Crystal	Space group	Case	experiment	Theory	Remark	Result
Ag4TiTeS3	Cm, No. 8	-	-	DFT (PBEsol)	-	volume 22.6 Å³/atom
Ta2In	I4/mmm, No. 139	-	-	DFT (LDA)	-	density of states within about 0.2 eV of the Fermi level 0.704 states/eV per atom; mean Fermi velocity 3.918 10⁵ m/s
Mg5ZnS2Te4	P3m1	-1.2% biaxial strain in the (0001) plane	-	DFT (r2SCAN)	-	volume 28.6 Å³/atom
Cu4Zr2Se3S3	Cm, No. 8	-	-	HISS	-	mean electron effective mass 0.73 m_e
ScZrRhCu	F-43m, No. 216	+1.5% (001) biaxial strain	-	hybrid DFT (HSE06)	-	volume 17.5 Å³/atom
SrAu2Te2	P-3m1, No. 164	-	-	r2SCAN+D3(BJ)	-	volume 29.4 Å³/atom
Sr6TiO8	Fm-3m, No. 225	-	-	DFT (PBEsol)	doubtful	hole mass (harmonic mean over directions) 1.256 m_e
Ti2HgBr4	C2/m, No. 12	-	-	rVV10	doubtful: it includes the strain energy of another functional's geometry	formation energy -1.13 eV/atom
pseudowollastonite-type SrSiO3	-	+2.4% (001) biaxial strain	unstrained SrSiO3 (C2/c): static permittivity = 7 (approximate value)	DFT (PBEsol)	-	static dielectric constant 8.3
hexagonal ZnTe	P63mc, No. 186	+1.2% (10-10) biaxial strain	ZnTe (P63mc): band gap = 2.3 eV (nanostructure, micro-photoluminescence of single nanowires at room temperature)	DFT (r2SCAN)	-	theoretical smallest direct gap 1.663 eV
Ta3MoGa2C2	P3m1, No. 156	-	-	MACE-MPA-0 (machine-learned potential)	without LO-TO splitting	highest zone-center phonon frequency 538 cm-1
Hf2Zr2O	P-3m1, No. 164	-	-	SevenNet-l3i5 (machine-learned potential)	-	formation energy -0.97 eV/atom
SnZnSe2	R3m, No. 160	-	-	r2SCAN+D3(BJ)	-	hole mass (harmonic mean over directions) 0.412 m_e
Mn6AlGaN2	Fm-3m, No. 225	-	-	hybrid DFT (HSE06)	doubtful	volume 14.1 Å³/atom
Co9CuPd2	Immm	-	-	vdW-DF-cx	-	density of states within about 0.4 eV of the Fermi level 1.172 states/eV per atom; spin polarisation near the Fermi level -72.35 %; largest spin moment on one atom 1.736 μB
Cu6Te3Se	R3, No. 146	-	-	DFT (r2SCAN)	-	density 7.321 g/cm³; mean distance to the nearest neighbour 2.522 Å; lattice constant a 6.381 Å; lattice constant c 16.27 Å; mean distance from the Cu site to its 8 nearest neighbours 2.682 Å